Calculated properties

Formula	Symmetry	Case	measured	Functional	Remark	Result
indium gallium aluminum nitride (InGa3Al2N6)	Pm	-1% strain applied along the [010] axis	-	DFT-r2SCAN	-	cell volume per atom 11.7 Å^3/atom
gold indium antimonide (Au3InSb)	P2/m	-3% strain applied along the [001] axis	-	DFT-PBEsol	-	cell volume per atom 21.4 Å^3/atom
magnesium zinc oxide (MgZn4O5)	I-4m2	-4.5% biaxial (100) strain at constant perpendicular cell length	Zn0.8Mg0.2O (alloy, Fm-3m): smallest direct gap = 4.73 eV (film, abstract says band gap)	DFT-PBE	-	calculated minimum direct band gap 1.148 eV
intermetallic Ag2In	P63/mmc	-	-	DFT-r2SCAN	-	cell volume per atom 19.1 Å^3/atom
potassium lanthanum tin oxide (KLaSn2O6)	P4/mmm	shear strain of +6.75% between the [110] and [001] directions	-	MACE-MPA-0+D3(BJ) (machine-learned potential)	-	strain energy per atom 14.49 meV/atom; stress in shear 5.098 GPa
NiAs-type SnAu	-	+1% strain applied along the [11-20] axis	-	PET-MAD-S 1.6 (machine-learned potential)	without LO-TO splitting	highest optical phonon frequency at Γ 160 cm-1
hafnium tin oxide (HfSnO4)	Cmmm	+2.4% strain applied along the [001] axis	-	DFT-PBEsol	-	distance from Sn to its farthest first-shell neighbor 2.101 Å; mean strain normal to the load axis -0.791 %
Ge2As2Te5	P-3m1	-	a = 4.084, c = 17.01 Å (trigonal), density = 6.3 g/cm³ (trigonal, X-ray density)	rev-vdW-DF2	-	lattice parameter along the a axis 4.153 Å; c 16.64 Å; theoretical density 6.235 g/cm3; mean NN distance 2.916 Å; distance from arsenic to the closest atom in its first coordination shell 2.860 Å; distance from As to its farthest first-shell neighbor 3.032 Å